HSE06+D3 gives 1T-stannic selenide ([11-20], [0001] shear strain component = +2.25%) a computed lowest direct bandgap of 1.953 eV, a strain energy per atom of 0.249 meV per atom and a shear stress τ of 0.132 GPa. When unstrained SnSe2 (CdI2 type, P-3m1) is measured, the smallest direct gap is 1.62 eV (single crystal, 300 K, forbidden direct transitions, optical absorption edge).
QSGW predicts that rhombohedral CO2 (carbon dioxide) [R-3m, rhombohedral] (at p = 1.5 GPa) has a computed lowest direct bandgap of 13.07 eV.
mBEEF predicts that Na2RbRhCl6 [R3] has a computed lowest direct bandgap of 2.565 eV.
LDA predicts that rutile GeO2 [P42/mnm] (+1.5% shear strain between [001] and [110]) has a computed lowest direct bandgap of 1.699 eV. Experimentally, unstrained GeO2 (rutile, P42/mnm) has a band gap of 4.6 eV (single crystal, spectroscopic ellipsometry).
HSE06 gives tetragonal ordered BaHf0.5Zr0.5O3 [P4/mmm, tetragonal] (-0.8% equibiaxial strain in (001)) a computed lowest direct bandgap of 4.912 eV.
HSE06 predicts that trigonal AlGaInP3 [P3m1, trigonal] (+0.5% equibiaxial strain in (0001)) has a computed lowest direct bandgap of 1.948 eV.
MS2 gives B2NP [P-4m2] (at 2 GPa) a computed lowest direct bandgap of 0.810 eV.
LDA predicts that hexagonal LiO [P63/mmc] (+2% biaxial strain in the (11-20) plane) has a computed lowest direct bandgap of 2.005 eV. Experimentally, unstrained LiO (P63/mmc) has an optical gap of 3.0 eV (powder, 295 K, UV/Vis diffuse reflectance).
PBE0 gives rhombohedral CdInPTe [R3m, rhombohedral] a computed lowest direct bandgap of 0.980 eV.
MGGAC predicts that trigonal IInO6Ra [P312, trigonal] (lattice fixed to that of RaAlO6I) has a computed lowest direct bandgap of 4.010 eV.
HSE06 gives tetragonal FH2MgRb [P4/mmm, tetragonal] a computed lowest direct bandgap of 5.052 eV.
GW (G0W0@HSE06) gives cubic AlTaO4 (aluminum orthotantalate) [F-43m, cubic] (lattice fixed to that of AlVO4) a computed lowest direct bandgap of 8.007 eV.
ωB97X predicts that cubic ordered Ba0.75Sr0.25O [Pm-3m, cubic] ([110], [001] shear strain component = +1.5%) has a computed lowest direct bandgap of 8.380 eV.
HSE06 gives BaSrAsI [R3m] (+1.6% biaxial strain in the (11-20) plane, other dimensions held) a computed lowest direct bandgap of 2.154 eV, a strain energy per atom of 3.655 meV per atom and a mean in-plane normal stress in the tension-positive convention of 0.899 GPa.
DD-PBE0 gives K2MgH3F [Immm] (at 1.5 GPa) a computed lowest direct bandgap of 6.832 eV.
HSE06 predicts that WN2 [P-6m2] (+1.2% biaxial strain in the (10-10) plane) has a computed lowest direct bandgap of 1.867 eV.
HSE06 gives BaTa2O6 [P-31m] (+3% biaxial strain in the (11-20) plane, other dimensions held) a computed lowest direct bandgap of 5.837 eV. In experiments on unstrained BaTa2O6 (tetragonal, P4/mbm), the band gap is 3.8 eV.
HSE06 gives tetragonal Ca2Se3 [I41md, tetragonal] a computed lowest direct bandgap of 0.866 eV.
PBE0 predicts that half-Heusler TiIrAs [F-43m] has a computed lowest direct bandgap of 2.239 eV.
GLLB-SC predicts that arsenopyrite-type AsFeTe (uniaxial strain ∥ [010]: -3%, transverse dimensions constant) has a computed lowest direct bandgap of 1.358 eV.
GW (G0W0@HSE06) predicts that rhombohedral ordered Sn0.25Si0.75 [R3m, rhombohedral] has a computed lowest direct bandgap of 1.147 eV.
HSE06 gives hexagonal BBa3O3Sb [P63/mmc, hexagonal] a computed lowest direct bandgap of 2.452 eV.
PBEsol predicts that tetragonal ordered AlP0.5As0.5 [P-4m2, tetragonal] (at p = 2 GPa) has a computed lowest direct bandgap of 1.292 eV.
TPSS predicts that BeHgS2 [I-42d] has a computed lowest direct bandgap of 1.577 eV.